formula & space group & case & measured & theory & remark & result \\
\hline
cubic perovskite CsCaCl3 & Pm-3m & - & - & LDA & - & ν_VRH 0.282; v_L (polycrystal) 4.181 km s⁻¹; isotropic aggregate V_S 2.305 km s⁻¹; Θ_D (elastic) 249.1 K \\
HfSSe & P3m1, No. 156 & +1.5% equibiaxial strain in (0001), other strain components zero & - & PBE+D3(BJ) & - & energy difference ΔE with respect to the unstrained lattice 4.082 meV/atom; ⟨σ_∥⟩ (tension positive) 2.229 GPa \\
Nb₃ZrC₂ & Cm, No. 8 & - & - & r²SCAN & doubtful: it includes the strain energy of another functional's geometry & ΔE_f -0.63 eV per atom \\
YPtSb & F-43m & -2% biaxial strain in the (001) plane & unstrained YPtSb (F-43m): band gap = 0.16 eV (high-temperature resistivity) & r2SCAN+SOC & - & theoretical VBM–CBM gap 0.36 eV \\
rock salt SrO & Fm3̄m, No. 225 & - & smallest direct gap = 5.79 eV (NaCl type, single crystal, 2 K, direct gap at X point) & HSE06@PBE & - & theoretical E_g^dir 5.135 eV \\
Sn₃N₄ & P31c, No. 159 & - & - & PET-OMAD-S (machine-learned potential) & - & elastic modulus C44 46.01 GPa \\
Ba2Bi2O2Se3 & C2/m & -1.5% uniaxial strain along [010] & - & GGA-PBEsol & doubtful: the result may have an error that comes from the set-up or the analysis & electron band mass 0.34 m₀ \\
PbSn & R3̄m, No. 166 & initial space group R3m & - & GGA-PBEsol & doubtful & DOS near E_F (about ±0.2 eV) 0.511 states/eV per atom; average Fermi velocity 15.14 10⁵ m/s \\
Sr₃IrCrO₆ & R3̄c, No. 167 & - & - & r²SCAN & - & total magnetic moment per atom 0.00 Bohr magnetons per atom \\
ZrSiC₂ & P6₃mc, No. 186 & - & - & GGA-PBE & - & theoretical VBM–CBM gap 0.71 eV \\
Na₅NiSO₂ & P4/mmm, No. 123 & (100) biaxial strain, ε = +2% & - & GGA-PBE & - & DOS near E_F (about ±0.2 eV) 0.612 states/eV per atom; spin polarization near the Fermi level -100 %; largest single-site spin moment (m_max) 0.764 Bohr magnetons \\
AlGaB₄N₆ & Pm, No. 6 & - & - & r²SCAN & - & V/N 7.5 A^3/atom \\
TiMoS₄ & P6̄m2, No. 187 & lattice fixed to that of WMoS₄ & - & PBE+D3(BJ) & doubtful & DOS near E_F (about ±0.2 eV) 0.155 states/eV per atom \\
Ge₄SSeTe₂ & Pm, No. 6 & - & - & GLLB-SC & - & electron band mass 0.32 m₀ \\
K2BrI & P4/mmm & - & - & LDA & - & ΔE_f -2.09 eV per atom \\
Cu₂CoSiS₄ & I4̄2m, No. 121 & (001) biaxial strain, ε = +1.6% & unstrained Cu2CoSiS4 (stannite, I-42m): a = 5.27, c = 10.327 Å (300 K); unstrained Cu2CoSiS4 (tetragonal, I-42m): density = 3.9764 g/cm³ (calculated from X-ray cell) & r²SCAN & - & lattice constant a 5.268 Å; unit cell dimension c 10.23 Å; crystal density 4.002 g/cc; average distance from each atom to its closest neighbor 2.211 Å; minimum first-shell distance around S 2.161 Å; maximum first-shell bond length around sulfur 2.322 Å \\
BeAu₄O₆ & R3̄m, No. 166 & - & - & optB88-vdW & - & V/N 15.0 A^3/atom \\
MnBr2 & - & sheet & - & PBEsol+U & - & largest single-site spin moment (m_max) 4.432 Bohr magnetons \\
Ruddlesden–Popper Ba₃Sn₂O₇ & - & - & - & LDA & doubtful & m_h* (harmonic average over directions) 1.317 m₀ \\
ScTiC₂ & R3̄m, No. 166 & - & - & GGA-PBE & - & DOS near E_F (about ±0.2 eV) 0.449 states/eV per atom; average Fermi velocity 5.505 10⁵ m/s \\
ScMn6Sn3Si3 & P-6m2 & +2.4% biaxial strain in the (0001) plane & - & GGA-PBEsol & - & V/N 15.2 A^3/atom \\
Ta₂CrC₃ & Immm, No. 71 & - & - & SevenNet-0 (machine-learned potential) & without LO-TO splitting & highest phonon wavenumber at q = 0 (without LO–TO splitting) 570 1/cm \\
VMoN₂ & R3̄m, No. 166 & lattice fixed to that of ZrMoN₂ & - & optB88-vdW & - & total magnetic moment per atom 0.36 Bohr magnetons per atom \\
YSc₂Al₂N₅ & R3m, No. 160 & (101̄0) biaxial strain, ε = +1.5% & - & GGA-PBE & doubtful: the gap is so narrow that the bands may be inverted & m_h* (harmonic average over directions) 0.408 m₀ \\
CuAu-ordered Ga₂PAs & P4̄m2, No. 115 & - & Ga2PAs (alloy, F-43m): band gap = 2.0 eV (300 K) & HSE06@PBE & - & theoretical VBM–CBM gap 1.59 eV \\
WCr3O8 & Pm & - & - & revPBE & - & total magnetic moment per atom 0.63 Bohr magnetons per atom \\
CoCuSn & P6₃/mmc, No. 194 & - & - & MACE-MPA-0 (machine-learned potential) & without LO-TO splitting & highest phonon wavenumber at q = 0 (without LO–TO splitting) 235 1/cm \\
Ti2V2AlN3 & P63mc & at 12 GPa & - & r²SCAN & - & DOS near E_F (about ±0.4 eV) 0.536 states/eV per atom \\
SnGeSe₂ & Pmn2₁, No. 31 & (010) biaxial strain, ε = +1.6% & - & HSE06 & - & theoretical VBM–CBM gap 1.06 eV \\
2H-MoTe₂ & - & - & volume = 24.96 Å³/atom (diffraction) & LDA & - & V/N 24.1 A^3/atom \\
wurtzite CdO & P63mc & +1% biaxial strain in the (11-20) plane & unstrained CdO (Fm-3m): volume = 12.94 Å³/atom (diffraction) & GGA-PBE & - & V/N 16.9 A^3/atom \\
SiGe & P3m1, No. 156 & +3.6% [112̄0] uniaxial strain & - & SCAN & - & energy difference ΔE with respect to the unstrained lattice 13.05 meV/atom; uniaxial stress σ (positive in tension) 5.384 GPa \\